First-principles data

Calculations on PdNi3Si4 (Pm) with MACE-MPA-0 (machine-learned potential) yield a V/N of 13 Å³ per atom.
Calculations on an atomically thin sheet of HfMoTe4 with r2SCAN yield a vacuum work function of 5.4 eV.
Calculations on double perovskite Ba2CaTeO6 (at a pressure of 6 GPa) with r2SCAN+SOC (remark: doubtful) yield a hole eff. mass (directional harmonic avg.) of 1.542 m_0.
With RPBE, we obtain for an atomically thin sheet of ordered Cd0.25Mg0.75O (remark: doubtful) a conduction band minimum below the vacuum level of 2.9 eV.
Calculations on vanadium disilicide (VSi2) (I4/mmm) with optB88-vdW yield an electronic DOS in a window of about ±0.2 eV centered on the Fermi energy of 0.410 states/eV per atom.
Calculations on Ni2GaBi (Pmc21) (uniaxial strain ε = +1.2% along [001]) with PBEsol yield a maximum distance from Bi to its first-shell neighbors of 2.676 Å and a mean strain normal to the load axis of -0.534 %.
With PBE, we obtain for TiGe3O8 (Immm) a cell parameter a of 5.868 Å, a unit-cell edge length b of 6.384 Å, a unit cell dimension c of 6.418 Å, a volumetric mass density of 5.439 g/cm3 and an avg. NN distance r_NN of 1.911 Å.
Calculations on tetragonal zirconium(IV) oxide ((001)-plane biaxial strain: +3.6%) with rigid-ion Morse (force field) (remark: doubtful) yield a V/N of 12 Å³ per atom. In experiments on unstrained ZrO2 (P42/nmc), the volume is 11.16 Å³/atom (diffraction).
With GW (G₀W₀@LDA), we obtain for fluorite-type magnesium difluoride (Fm-3m) a calculated min. direct gap of 11.55 eV. When MgF2 (P42/mnm) is measured, the optical gap is 11.8 eV (single crystal).
With r2SCAN, we obtain for antiperovskite Sc3SnC a bulk modulus B of 107 GPa.
With MACE-MPA-0 (machine-learned potential), we obtain for germanium(II) selenide (GeSe) (Fm-3m) (constrained to the SnSe lattice) a bulk modulus B of 24 GPa. As measured, unstrained GeSe (Pnma) has a bulk modulus of 37.9 GPa.
Calculations on Cd5SeTe4 (R3m) (+1.6% biaxial strain in the (0001) plane) with PBEsol yield a cell parameter a of 4.610 Å, a unit cell dimension c of 54.74 Å, a volumetric mass density of 5.693 g/cm3, an avg. NN distance r_NN of 2.771 Å, a shortest center-to-vertex distance in the Te coordination polyhedron of 2.810 Å and a maximum distance from Te to its first-shell neighbors of 2.820 Å.
With MACE-MPA-0 (machine-learned potential), we obtain for CoFeNi2 (P4mm) (uniaxial strain ε = -1% along [001]) a V/N of 11 Å³ per atom.
With MACE-MPA-0 (machine-learned potential), we obtain for ordered MnS0.5Te0.5 (P3m1) a bulk modulus B of 33 GPa.
Calculations on K2PdF4 (I4/mmm) (-3% biaxial strain in the (001) plane) with PBE yield a calculated bandgap energy of 0.0 eV.
With LDA, we obtain for Pb3ZrTi2O9 (P4mm) (under uniaxial strain of +1% in the [001] direction, other dimensions fixed) a hole eff. mass (directional harmonic avg.) of 0.484 m_0.